Computed values

chalcopyrite silver gallium diselenide by GLLB-SC => calculated smallest direct gap 1.044 eV; vs lab value: band gap 1.8 eV (chalcopyrite, 298 K)
orthorhombic boron nitride (space group No. 42), (010)-plane biaxial strain: +3%, cell clamped out of plane by rev-vdW-DF2 => calculated smallest direct gap 4.311 eV; vs lab value: BN (hexagonal (layered), P63/mmc): smallest direct gap 6.42 eV (film, 300 K, photocurrent excitation spectroscopy)
trigonal ZrSiC$_{2}$ (space group No. 156), -1.2% uniaxial strain parallel to [11$\bar{2}$0] by r2SCAN => calculated smallest direct gap 1.027 eV
ScAlN2 (space group P-4m2) by HSEsol => calculated smallest direct gap 4.176 eV
antifluorite diberyllium carbide, (001)-plane biaxial strain: +1.6%, cell clamped out of plane by HSE06@PBE => calculated smallest direct gap 4.785 eV
trigonal MgBe$_{2}$N$_{2}$ (space group No. 164), +0.5% uniaxial strain parallel to [0001] by GW (G0W0 from PBE) => calculated smallest direct gap 6.627 eV
trigonal Rb$_{2}$PtSi$_{2}$ (space group No. 164) by r2SCAN => calculated smallest direct gap 0.245 eV
orthorhombic ordered Sn$_{0.5}$Si$_{0.5}$O$_{2}$ (space group No. 65) by GW (G0W0 from PBE) => calculated smallest direct gap 4.145 eV